Simulation summary

We ran HSE06 hybrid DFT on Cd5 O6 Zn1 (space group No. 12) and found that its theoretical minimum direct energy gap is 1.08 eV, its calculated density is 8.02 g cm⁻³ and its energy above the lowest-energy combination of other phases is 48 meV/atom.
When Ag3 Al1 Be1 O12 Si4 (space group No. 9) is calculated with HSE06 hybrid DFT, the theoretical minimum direct energy gap is 3.50 eV, the theoretical band gap in the presence of spin-orbit coupling is 3.48 eV, the calculated density is 3.04 g cm⁻³ and the energy above the lowest-energy combination of other phases is 62 meV/atom.
When O23 V9 (space group No. 59) is calculated with r2SCAN+U, the theoretical minimum direct energy gap is 1.06 eV.
When As2O3 (space group Pccn) is calculated with HSE06 hybrid DFT, the theoretical minimum direct energy gap is 3.94 eV and the theoretical band gap in the presence of spin-orbit coupling is 3.93 eV. Measurements on As2O3 (monoclinic, P21/c) find a band gap of 4.0 eV. Measurements on As2O3 (phase not stated) find a band gap of 4.0 eV.
We ran HSE06 hybrid DFT on Al1 In1 O2 (space group No. 33) and found that its theoretical minimum direct energy gap is 2.38 eV, its theoretical band gap in the presence of spin-orbit coupling is 1.67 eV, its calculated density is 4.89 g cm⁻³ and its energy above the lowest-energy combination of other phases is 215 meV/atom.
When alpha-SrAl₂O₄ is calculated with HSE06 hybrid DFT, the theoretical minimum direct energy gap is 6.09 eV. In experiments on it, the optical gap is 6.5 eV (onset of fundamental absorption in VUV spectra).
We ran HSE06 hybrid DFT on F3 Hg1 Rb1 (space group No. 185) and found that its theoretical minimum direct energy gap is 4.11 eV, its calculated density is 5.30 g cm⁻³ and its energy above the lowest-energy combination of other phases is -19 meV/atom.
When O2 Sn1 (space group No. 62) is calculated with HSE06 hybrid DFT, the theoretical minimum direct energy gap is 3.26 eV and the theoretical band gap in the presence of spin-orbit coupling is 3.27 eV. Experiment gives O2 Sn1 (P42/mnm) a band gap of 3.7 eV (n-type). Experiment gives O2 Sn1 (rutile, P42/mnm) a band gap of 3.5 eV.
We ran HSE06 hybrid DFT on As2 Ga3 In1 Sb2 (space group No. 5) and found that its theoretical minimum direct energy gap is 0.77 eV and its theoretical band gap in the presence of spin-orbit coupling is 0.61 eV.
When Cs1 F8 Ga4 H3 O4 (space group No. 1) is calculated with HSE06 hybrid DFT, the theoretical minimum direct energy gap is 5.51 eV and the theoretical band gap in the presence of spin-orbit coupling is 5.51 eV.
When Al1 In1 N2 (space group No. 33) is calculated with HSE06 hybrid DFT, the theoretical minimum direct energy gap is 2.81 eV. Experimentally, Al0.5In0.5N (alloy, wurtzite, P63mc) has an optical gap of 2.56 eV (film, sputtered on sapphire, degenerate n-type 10^20-10^21 cm-3, Burstein-Moss shifted).
When tetragonal TiSnO₃ is calculated with HSE06 hybrid DFT, the theoretical minimum direct energy gap is 3.32 eV.
We ran HSEsol on Ca2 O1 Se1 (space group No. 47) and found that its theoretical minimum direct energy gap is 2.54 eV, its theoretical band gap in the presence of spin-orbit coupling is 2.50 eV, its calculated density is 3.64 g cm⁻³ and its energy above the lowest-energy combination of other phases is 62 meV/atom.
We ran HSE06 hybrid DFT on As3 B4 P1 (space group No. 26) and found that its theoretical minimum direct energy gap is 1.94 eV and its theoretical band gap in the presence of spin-orbit coupling is 1.80 eV.
We ran HSE06 hybrid DFT on Mg6 Se8 Sn1 (space group No. 225) and found that its theoretical minimum direct energy gap is 1.35 eV.
When Li2 O4 Si1 Sr1 (space group No. 152) is calculated with HSE06 hybrid DFT, the theoretical minimum direct energy gap is 6.68 eV.
When Ag1 Cs2 Nb1 Te4 (space group No. 70) is calculated with HSE06 hybrid DFT, the theoretical minimum direct energy gap is 2.08 eV.
When TiP2O7 (space group P21/c) is calculated with HSE06 hybrid DFT, the theoretical minimum direct energy gap is 4.79 eV.
When Ag3 F1 S1 (space group No. 15) is calculated with r2SCAN+rVV10, the theoretical minimum direct energy gap is 1.30 eV.
When Be11 Ca1 Se12 (space group No. 167) is calculated with HSE06 hybrid DFT, the theoretical minimum direct energy gap is 3.09 eV, the calculated density is 4.05 g cm⁻³ and the energy above the lowest-energy combination of other phases is 490 meV/atom.
When Al4As2S3 (space group Cmc21) is calculated with HSE06 hybrid DFT, the theoretical minimum direct energy gap is 3.80 eV and the theoretical band gap in the presence of spin-orbit coupling is 3.53 eV.
When Cd1 In2 S8 Zr2 (space group No. 20) is calculated with r2SCAN+rVV10, the theoretical minimum direct energy gap is 1.71 eV.
We ran r2SCAN meta-GGA on Br5 Cd2 Li5 Mg2 Te5 Zn1 (space group No. 25) and found that its theoretical minimum direct energy gap is 2.10 eV.
We ran HSE06 hybrid DFT on K2NiF4-type Ba₂PbO₄ and found that its theoretical minimum direct energy gap is 3.28 eV, its theoretical band gap in the presence of spin-orbit coupling is 2.53 eV, its calculated density is 7.37 g cm⁻³ and its energy above the lowest-energy combination of other phases is -25 meV/atom. In experiments on it, the band gap is 1.7 eV (tetragonal, powder) and the density is 7.34 g/cm³ (tetragonal).